Simulation summary

Experiment gives Cr2N (P-31m) a volume of 9.97 Å³/atom (diffraction). We ran rev-vdW-DF2 on Cr2N (space group #162) and found that its volume is 9.5 Å³/atom. As measured, FeTiO3 (R-3) has a volume of 10.53 Å³/atom (diffraction). When ilmenite FeTiO3 (space group #148) is calculated with r2SCANh, the volume is 10.4 Å³/atom. Experimentally, KIO3 (P1) has a volume of 17.76 Å³/atom (diffraction). We ran BLYP on rhombohedral KIO3 (space group R3m) and found that its volume is 20.5 Å³/atom. In experiments on CuGaO2 (R-3m), the volume is 11.32 Å³/atom (diffraction). We ran SCAN on delafossite CuGaO2 (space group #166) and found that its volume is 10.9 Å³/atom. When SrMn2As2 (space group #164) is calculated with GGA-PBE, the volume is 22.5 Å³/atom. As measured, Ni3TeO6 (R3) has a volume of 10.37 Å³/atom (292 K, diffraction). When Ni3TeO6 (space group #146) is calculated with revPBE+D3 (remark: D3 may have made this false), the volume is 10.5 Å³/atom. Experimentally, Cu2ZnSnSe4 (I-42m) has a volume of 22.93 Å³/atom (diffraction). When stannite-type Cu2ZnSnSe4 is calculated with vdW-DF-cx, the volume is 23.0 Å³/atom. When CaTiO3 (Pnma) is measured, the volume is 11.17 Å³/atom (diffraction). We ran PET-MAD (a learned potential that was trained on r2SCAN), at its own relaxed structure and not DFT's on cubic CaTiO3 (space group Pm-3m) and found that its volume is 11.4 Å³/atom. As measured, Fe2P (P-62m) has a volume of 10.77 Å³/atom (diffraction). We ran LDA on Fe2P (space group P-62m) and found that its volume is 10.2 Å³/atom. When Mn2ZnAs2 (P-3m1) is measured, the volume is 19.13 Å³/atom (diffraction). When Mn2ZnAs2 (space group P-3m1) is calculated with GGA-PBE, the volume is 18.1 Å³/atom. In the lab, Ba2B6O9(OH)4 (P21) shows a volume of 9.86 Å³/atom (296 K, diffraction). When Ba2B6O9(OH)4 (space group #4) is calculated with r2SCANh, the volume is 9.9 Å³/atom. Experiment gives PdH (Fm-3m) a volume of 8.52 Å³/atom (diffraction). When beta-PdH is calculated with revPBE, the volume is 9.0 Å³/atom. Measurements on GaNb4S8 (F-43m) find a volume of 19.15 Å³/atom (50 K, diffraction). When lacunar spinel GaNb4S8 is calculated with optB88-vdW, the volume is 19.5 Å³/atom. Experimentally, Ca5(PO4)3F (P63/m) has a volume of 12.47 Å³/atom (diffraction). When apatite Ca5(PO4)3F is calculated with optB86b-vdW, the volume is 12.4 Å³/atom. When ScAg2 (space group I4/mmm) is calculated with GGA-PBE, the volume is 19.0 Å³/atom. In experiments on Tl2Cd2(SO4)3 (P213), the volume is 14.89 Å³/atom (295 K, diffraction). We ran SCAN on cubic Tl2Cd2(SO4)3 and found that its volume is 14.7 Å³/atom.